| formula | symmetry | case | functional | remark | result | experimental value |
|---|---|---|---|---|---|---|
| Pt<sub>12</sub>Ni<sub>2</sub>Ru | I4/m | - | DFT-PBEsol | - | net magnetic moment 0.17 μB per atom | - |
| Al<sub>2</sub>Se<sub>3</sub>S<sub>2</sub> | Cm | uniaxial strain ∥ [010]: -1% | DFT-r2SCAN | - | hole mass (harmonic mean over directions) 2.167 m_e; energy relative to the unstrained cell 0.748 meV/atom; uniaxial stress, positive in tension -0.973 GPa | - |
| LaLu<sub>2</sub>Ni<sub>4</sub>Zn<sub>2</sub> | C2/m | - | MACE-MPA-0 (machine-learned potential) | - | lowest optical phonon at the zone centre (negative if imaginary) 64.01 cm⁻¹ | - |
| Ti<sub>4</sub>C<sub>3</sub>As | R-3m | - | DFT-PBEsol | - | volume 11.5 Å³ per atom | - |
| GaAs (gallium arsenide) | Cmcm | cell parameters taken from InAs | DFT-PBEsol | - | computed band gap 0.00 eV | unstrained GaAs (phase not stated): band gap = 1.4 eV (n+ layer, rounded value) |
| tetradymite-type Bi<sub>2</sub>SeTe<sub>2</sub> | R-3m | - | DFT-r2SCAN | doubtful: it includes the strain energy of another functional's geometry | formation energy -0.34 eV per atom | formation enthalpy = -101.6 kJ/mol, or -0.2106 eV/atom (powder, 298 K, EMF of concentration cells) |
| Al<sub>6</sub>Si<sub>5</sub> | R-3c | - | DFT-HSE06 | doubtful: it includes the strain energy of another functional's geometry | formation energy 0.11 eV per atom | - |
| Sr2ScIn3O8 | R-3m | on the lattice of Sr2In3GaO8 | DFT-r2SCAN | doubtful | hole mass (harmonic mean over directions) 2.024 m_e | - |
| 4Ha-tantalum diselenide | - | ε<sub>biax</sub> = +4.5% in the (0001) plane, all other strains zero | rev-vdW-DF2 | - | density of states within about 0.4 eV of the Fermi level 0.730 states/eV per atom; energy relative to the unstrained cell 52.18 meV/atom; mean in-plane stress, positive in tension 7.857 GPa | - |
| MnNi<sub>5</sub>Cu<sub>6</sub> | Immm | under an applied pressure of 9 GPa | r2SCAN+rVV10 | - | net magnetic moment 0.48 μB per atom | - |
| ordered Mg<sub>0.5</sub>Cd<sub>0.5</sub>Te | Amm2 | ε = +3% along [010], all other strain components zero | PBEsol+D3 | - | computed smallest direct gap 1.241 eV | - |
| PbTiTeO<sub>6</sub> | P-6c2 | - | DSH | - | computed band gap 3.81 eV | - |